At the PBE level, orthorhombic RhIrO4 (space group Cmmm, no. 65) shows a unit-cell edge length a of 6.388 Å, a unit-cell edge length b of 6.445 Å, a c of 3.152 Å, a calculated density of 9.192 g cm⁻³, a mean nearest-neighbour (NN) spacing of 1.972 Å and a shortest interatomic distance of 1.952 Å.
In the lab, CoAs (Pnma) shows a = 5.286, b = 3.488, c = 5.867 Å (diffraction, on the paper's own axes). According to PBE, CoAs (space group Pnma) has a unit-cell edge length a of 5.264 Å, a unit-cell edge length b of 3.495 Å and a c of 5.860 Å.
According to rev-vdW-DF2, hexagonal WMoTe4 (space group P-6m2, no. 187) has a unit-cell edge length a of 3.535 Å and a c of 14.09 Å.
According to LDA, hexagonal CoCu (space group P-6m2, no. 187) has a unit-cell edge length a of 2.429 Å, a c of 4.113 Å, a calculated density of 9.675 g cm⁻³, a mean nearest-neighbour (NN) spacing of 2.429 Å and an average bond length from Cu to its 12 closest atoms of 2.459 Å.
As measured, CoSi2 (Fm-3m) has a = 5.365 Å (cubic) and a density of 4.95 g/cm³ (cubic). At the PBEsol level, CaF2-type CoSi2 shows a unit-cell edge length a of 5.327 Å, a calculated density of 5.058 g cm⁻³, a mean nearest-neighbour (NN) spacing of 2.307 Å and a shortest interatomic distance of 2.307 Å.
At the LDA level, tetragonal InGa2Sb3 (space group I-4m2, no. 119) shows a unit-cell edge length a of 4.381 Å, a c of 18.58 Å, a calculated density of 5.769 g cm⁻³, a mean nearest-neighbour (NN) spacing of 2.661 Å and a shortest interatomic distance of 2.639 Å.
At the r2SCAN level, monoclinic AlIn2GaP4 (space group Pm, no. 6) shows a unit-cell edge length a of 6.596 Å, a unit-cell edge length b of 3.998 Å, a c of 6.955 Å and a ∠(a, c) of the conventional cell of 90.03 degrees.
According to PBE, Al4P2AsSb (space group Cm) has a unit-cell edge length a of 13.48 Å, a unit-cell edge length b of 4.059 Å, a c of 7.027 Å, a calculated density of 3.216 g cm⁻³, a mean nearest-neighbour (NN) spacing of 2.437 Å and a ∠(a, c) of the conventional cell of 100.0 degrees.
At the PBEsol level, Co substituting for Cr in CuCrS2 (space group R3m) (under +3% of biaxial strain in the (0001) plane, 14.3% Co) shows a unit-cell edge length a of 3.565 Å, a c of 17.63 Å, a ⟨d_NN⟩ (dopant site, 7-fold coordination) of 2.371 Å and a per-atom volume change ΔV/V_0 of -0.769 %.
According to LDA, rhombohedral PdAu (space group R-3m, no. 166) has a unit-cell edge length a of 2.802 Å and a c of 13.59 Å.
According to PBE, the S_{N} defect (next to 4 Mo and 2 W) in orthorhombic WMoN2 (space group Pmm2, no. 25) (S doping level: 12.5%) has a unit-cell edge length a of 2.929 Å, a unit-cell edge length b of 2.924 Å, a c of 5.055 Å, a ⟨d_NN⟩ (dopant site, 6-fold coordination) of 2.361 Å and a per-atom volume change ΔV/V_0 of 5.079 %.
According to PBEsol, monoclinic BeZn4SeTe4 (space group Cm, no. 8) has a unit-cell edge length a of 7.224 Å, a unit-cell edge length b of 4.172 Å and a c of 17.20 Å.
According to PBE, the Al_{Si} defect in trigonal Ge3Si3N8 (space group P31c, no. 159) (1 out of 6) has a unit-cell edge length a of 8.090 Å, a c of 5.840 Å, a ⟨d_NN⟩ (dopant site, 4-fold coordination) of 1.855 Å and a per-atom volume change ΔV/V_0 of 1.840 %.
According to r2SCAN, orthorhombic Hf2ZrGa (space group Pmm2, no. 25) has a unit-cell edge length a of 3.145 Å, a unit-cell edge length b of 4.962 Å, a c of 5.265 Å, a calculated density of 10.47 g cm⁻³, a mean nearest-neighbour (NN) spacing of 2.998 Å and an average bond length from Ga to its 12 closest atoms of 3.069 Å.
According to PBEsol, C substituting for N (site 4 of 8) in GeSi2N4 (space group Pm) (12.5% C) has a unit-cell edge length a of 7.802 Å, a unit-cell edge length b of 2.995 Å, a c of 7.760 Å, a ⟨d_NN⟩ (dopant site, 3-fold coordination) of 1.830 Å and a per-atom volume change ΔV/V_0 of 2.268 %.
According to r2SCAN, the O_{N} defect (site 3 of 3) in orthorhombic Hf4ZrN5 (space group Immm, no. 71) (O doping level: 20%) has a unit-cell edge length a of 3.198 Å, a unit-cell edge length b of 4.524 Å, a c of 16.02 Å, a ⟨d_NN⟩ (dopant site, 6-fold coordination) of 2.290 Å and a per-atom volume change ΔV/V_0 of -0.083 %.